Computed values

delafossite CuInO2 (R-3m), (11-20) surface, 8.3 Å film / revPBE / conduction band minimum below the vacuum level: 3.90 eV
ordered Sn0.5Ge0.5Sb (R3m, rhombohedral) / PBE / volume per atom: 33.6 Å³/atom
In3NPSb (P3m1), neutral N vacancy, 24-atom cell / PBEsol / density of states within about 0.4 eV of the Fermi energy: 0.286 states/eV per atom
VMoNi4 (C2/m) / PET-OMat-S (machine-learned potential) / bulk modulus K: 211 GPa
(11-20) CoPdNi surface (P3m1, trigonal), 3.9 Å slab / RPBE / magnetic moment: 1.03 μB per atom
Nb (Im-3m), (001) surface, 21.5 Å film / r2SCAN / WF: 3.53 eV; vs experiment: work function 4.02 eV (bcc, single crystal, (001) face)
Si4Ge3C (P-43m, cubic) / PET-OMat-S (machine-learned potential) / volume per atom: 18.4 Å³/atom
Co2AgCu (P1, triclinic) / r2SCAN / magnetic moment: 0.89 μB per atom
Bi2O2Se (I4/mmm, tetragonal), V_Se^0, 25-atom host supercell / LDA (remark: doubtful) / computed largest spacing between adjacent energy levels near the Fermi level: 0.455 eV
PtCoCu6 (P4/mmm, tetragonal) / revPBE / maximum spin magnetic moment on a single atom: 1.560 μB
RhIr3O8 (Cmmm, orthorhombic) / LDA / density of states within about 0.4 eV of the Fermi energy: 0.460 states/eV per atom
Ta2Co (I4/mcm), (101) surface, 7.7 Å film / revPBE / WF: 3.68 eV
(101) CoNiSi4 surface (P4/mmm, tetragonal), 9.3 Å slab / LDA / density of states within about 0.2 eV of the Fermi energy: 0.239 states/eV per atom
PbCdSSe (R3m, rhombohedral), S_i^0, 28-atom host supercell / LDA / computed largest spacing between adjacent energy levels near the Fermi level: 0.564 eV / computed HOMO-LUMO energy gap ΔEHL: 0.564 eV
beta-GaSe, ultrathin sheet, 3-layer / PBEsol+D3(BJ)+SOC / conduction band minimum below the vacuum level: 4.11 eV; vs experiment: GaSe (phase not stated): electron affinity 3.35 eV
HfZrSSe3 (P3m1, trigonal), Bi_Se (site 1 of 3), on 1 of 12 sublattice sites / r²SCAN+rVV10 (remark: doubtful) / net magnetic moment of the simulation cell (spin only): 0.103 μB / maximum spin magnetic moment on a single atom: 0.046 μB
ordered Hf0.25Zr0.75N (I4/mmm, tetragonal) / PBE / lattice parameter a: 4.582 angstrom / c-axis lattice parameter: 9.159 angstrom
AlN (F-43m, cubic), Fe_Al, on 1 of 27 sublattice sites / PBEsol / ΔE_sub: 3.90 eV
W, (110) surface slab, thickness ≈ 11 Å, Ag substituted for the outermost W / PBEsol / WF: 4.72 eV
hexagonal Li3P (P63/mmc), Zn substituting for Li (9-fold site), under +2% of biaxial strain in the (0001) plane, 1 in 54 / r2SCAN (remark: doubtful: it includes the strain energy of another functional's geometry) / ΔE_sub: 1.33 eV
Cd2HgSeTe2 (P3m1, trigonal) / r2SCAN (remark: doubtful: it includes the strain energy of another functional's geometry) / ΔHf: -0.47 eV per atom
Mg3S2Se (P3m1, trigonal), As_S (site 2 of 2), on 1 of 8 sublattice sites / LAK (remark: doubtful) / net magnetic moment of the simulation cell (spin only): 1 μB
α-SnSe (Pnma, orthorhombic), ultrathin sheet, 1 layer thick / rev-vdW-DF2 (remark: doubtful) / energy of cleavage: 0.49 J/m²
PbHg2Zn3Se6 (Cm), Al substituting for Hg (4-fold site), 1 in 6 / PBE / lattice parameter a: 15.25 angstrom / b-axis lattice constant: 4.167 angstrom / c-axis lattice parameter: 11.28 angstrom / mean dopant–neighbour distance over the 4 closest atoms: 2.450 angstrom / relative change in volume per atom: -0.708 %
(100) Co2HfSi2 surface (I4/mmm, tetragonal), 3.7 Å slab / PBEsol / WF: 4.76 eV
Ga2AlBAs4 (Pm, monoclinic) / mBJ / hole effective mass (harmonic mean over directions): 0.213 m0
MoCrC2 (P-3m1) / SevenNet-0 (machine-learned potential) / bulk modulus K: 258 GPa
MgIn2TiN4 (P-6m2, hexagonal), Cd_In, on 1 of 8 sublattice sites / LDA (remark: doubtful: it includes the strain energy of another functional's geometry) / ΔE_sub: 1.42 eV
ordered Hf0.2Ti0.8N (R-3m, rhombohedral), W_Hf, on 1 of 4 sublattice sites / SevenNet-0 (machine-learned potential) / ΔE_sub: 3.52 eV
ordered Al0.75In0.25 (I4/mmm, tetragonal), Pb_Al (site 2 of 2), on 1 of 24 sublattice sites / PBE / density of states within about 0.4 eV of the Fermi energy: 0.445 states/eV per atom
RbReN2F2 (C2/c, monoclinic) / PBEsol / average distance from Rb to its 10 nearest neighbors: 2.935 angstrom
thorite (ThSiO4) / PBEsol / volume per atom: 13.3 Å³/atom; vs experiment: volume 13.45 Å³/atom (diffraction)